We ran r2SCAN on NiGeSb (Pca2_1) and found that its magnetic moment per atom is 0.00 Bohr magnetons per atom.

We ran r2SCAN on Ta4MgLiO12 (I4_1md) and found that its formation energy from the elements is -2.91 eV per atom.

We ran r2SCAN on Pd5P (Cmcm) and found that its mass per unit volume is 10.68 g cm⁻³, its energy relative to competing phases is 40 meV per atom, its E_coh per atom is 4.31 eV per atom and its DOS at E_F is 0.44 per eV per atom.

Measurements on NbN (phase not stated) find a formation enthalpy of -246.86 kJ/mol, or -1.2793 eV/atom (298 K). When epsilon-niobium mononitride (P6_3/mmc) is calculated with r2SCAN, the formation energy from the elements is -1.09 eV per atom.

In experiments on EuMg2Sb2 (P-3m1), the volume is 29.49 Å³/atom (diffraction). We ran r²SCAN+rVV10 on EuMg2Sb2 (P-3m1) and found that its V/N is 29.1 A^3/atom.

When LaRhGe (P21/c) is calculated with r2SCAN, the V/N is 21.9 A^3/atom.

When ZIF-type Be MOF with linker position 2 occupied by Br and both 4 and 5 by H is calculated with PBE-D3, the refractive index is 1.462, the relative static permittivity ε_r(0) is 2.33 and the maximum cavity diameter is 8.79 Å.

We ran PBE on a (20-21) slab of niccolite (nickel monoarsenide) (no spin) and found that its surface energy γ is 0.78 J/m².

We ran r²SCAN+rVV10 on CsPtGe2Sb (I4mm) and found that its V/N is 24.5 A^3/atom.

When the CdPd2Ca2(100) surface (P4/mbm) is calculated with r²SCAN+rVV10, the surface energy γ is 1.05 J/m².

When La2SbI2 (R-3m) is calculated with rev-vdW-DF2, the mass per unit volume is 5.61 g cm⁻³, the energy relative to competing phases is -28 meV per atom and the DOS at E_F is 0.41 per eV per atom.

When Pd4HgNd8Ba3O20 (I4/m) is calculated with r2SCAN (remark: 4f levels left out), the calculated E_g is 2.36 eV.

We ran r2SCAN on Gd2CH2 (P-3m1) and found that its magnetic moment per atom is 2.80 Bohr magnetons per atom.

We ran r2SCAN on ThCo3 (C2/m) and found that its V/N is 15.3 A^3/atom.

We ran r2SCAN on H in an interstitial position (H(i)) in Al6Fe (Cmcm) and found that its E_b of one added H atom is -0.59 eV, its partial atomic volume of a single added H atom is 2.4 Å^3 and its M_tot(host cell + one H atom) − M_tot(host cell) is 0.00 μB.

When LiHf2Os3Si3 (Amm2) is calculated with r2SCAN, the formation energy from the elements is -0.68 eV per atom.